Au<sub>2</sub>InGa<sub>2</sub>(0001) slab (space group No. 194), 19.3 Å film by DFT (PBEsol) → work function 4.20 eV
Ge<sub>2</sub>Si (space group No. 139), 2D sheet, 4 layers by DFT-LDA → work function 4.70 eV
W4Mo (space group Fmmm), (010) surface, 6.7 Å film by r2SCAN meta-GGA → work function 4.88 eV
Al, (311) thin film, about 11 Å thick, with Ti for the outermost Al by optB86b-vdW → work function 3.80 eV
BVS4 (space group I-4), (100) surface, 12.6 Å film by DFT (PBE) → work function 5.25 eV
LiPd<sub>2</sub>Sn, (110) thin film, about 9 Å thick, with Hf for the outermost Sn by AM05 → work function 3.76 eV
AlSb(100) slab (space group No. 119), 5.4 Å film by DFT (PBEsol) → work function 4.27 eV [experimental value: AlSb (zincblende, F-43m): work function 4.86 eV]
WMo2 (space group Fmmm), (010) surface, 11.1 Å film by DFT-LDA → work function 4.88 eV
WMo(100) slab (space group No. 65), 4.7 Å film by DFT (PBE) → work function 3.46 eV
SbP<sub>2</sub> (space group No. 11), 2D sheet, 2 layers by DFT-LDA → work function 4.51 eV
MgTiO<sub>3</sub>, neutral Ti<sub>Mg</sub> center in a sheet, 30-atom cell by r2SCAN+D3(BJ)-ATM (remark: doubtful) → work function 2.29 eV
rutile VO<sub>2</sub>(001) slab (space group No. 136), 4.2 Å film by DFT (PBEsol) → work function 4.78 eV [experimental value: VO2 (P21/c): work function 4.81 eV]
Ni<sub>2</sub>AuSn(110) slab (space group No. 225), 4.3 Å film by DFT (PBE) → work function 4.64 eV
L10 AuCu(110) slab, 12.0 Å film by DFT (PBEsol) → work function 4.93 eV
Z-phase NbCrN(100) slab, 7.6 Å film by RPBE (remark: doubtful) → work function 3.42 eV
4Hc-TaSe<sub>2</sub>, 2D sheet, 2 layers by r2SCAN meta-GGA → work function 5.55 eV [experimental value: TaSe2 (P63/mmc): work function 5.5 eV (film, 4 layers, in-situ ultraviolet photoemission)]
Ni<sub>2</sub>GeSi(010) slab (space group No. 26), 5.7 Å film by r2SCAN+rVV10 → work function 4.51 eV
MoAlSi(0001) slab (space group No. 153), 11.0 Å film by DFT (PBEsol) → work function 4.16 eV
MgReN<sub>2</sub>(11-20) slab (space group No. 194), 5.8 Å film by DFT (PBEsol) → work function 4.33 eV
FeSe, As<sub>Se</sub> center in a sheet, 12.5% As by r2SCAN meta-GGA (remark: doubtful) → work function 4.59 eV
TaNb<sub>3</sub>(110) slab (space group No. 225), 11.7 Å film by WC+SOC → work function 4.65 eV
Au<sub>2</sub>PbP<sub>2</sub>(110) slab (space group No. 63), 12.7 Å film by r2SCAN meta-GGA → work function 4.59 eV
B1 ZrN(001) slab, 9.1 Å film by DFT-LDA → work function 2.51 eV [experimental value: ZrN (Fm-3m): work function 3.9 eV]
rhombohedral GeSe, 2D sheet, 3 layers by rev-vdW-DF2 (remark: doubtful) → work function 3.78 eV [experimental value: GeSe (Pnma): work function 5.27 eV (photoemission)]